GW (G0W0 from r2SCAN) gives Li3 O4 V1 in I-43m a theoretical smallest direct gap of 4.707 eV. Experiment gives Li3 O4 V1 (Pmn21) an optical gap of 3.87 eV (single crystal, UV-visible transmission edge).